Task: estimate the PW91 result for L12 Pt3Pb.
Answer: bulk modulus 170 GPa

Task: estimate the MACE-MPA-0 (machine-learned potential) result for Co2PdSi6 (space group P-3m1, No. 164).
Answer: bulk modulus 175 GPa

Q: What does SevenNet-l3i5+D3(BJ) (machine-learned potential) give for ZrSn2Si3O12 (space group P1, No. 1)?
A: The bulk modulus is 32 GPa.

Task: estimate the PET-OMat-S (machine-learned potential) result for TiWAl2Co2 (space group C222_1, No. 20).
Answer: bulk modulus 172 GPa

Q: What does DFT-r2SCAN give for B2 VRu (space group Pm-3m, No. 221)?
A: The bulk modulus is 265 GPa.

Task: estimate the SevenNet-0 (machine-learned potential) result for LiNbS2 (space group P3m1, No. 156).
Answer: bulk modulus 69 GPa

Task: estimate the SevenNet-0 (machine-learned potential) result for BAlAsSb (space group Pm).
Answer: bulk modulus 69 GPa

Task: estimate the DFT-PBEsol result for bunsenite (nickel oxide) (remark: doubtful).
Answer: bulk modulus 236 GPa
When NiO (Fm-3m) is measured, the bulk modulus is 196 GPa (NaCl type).

Q: What does DFT-PBE give for OsO3 (osmium trioxide) (space group Pm-3m, No. 221)?
A: The bulk modulus is 232 GPa.

Task: estimate the SevenNet-0 (machine-learned potential) result for zinc-blende CdSe (space group F-43m).
Answer: bulk modulus 45 GPa
Measurements on CdSe (wurtzite, P63mc) find a bulk modulus of 53 GPa.

Task: estimate the PET-MAD-S 1.6+D3(BJ) (machine-learned potential) result for ordered Mg0.4Zn0.6S0.8Se0.2 (space group R3m, No. 160).
Answer: bulk modulus 67 GPa

Task: estimate the DFT-PBEsol result for ZnO (zinc oxide) (space group P4_2/mnm, No. 136).
Answer: bulk modulus 133 GPa
Measurements on ZnO (P63mc) find a bulk modulus of 144 GPa.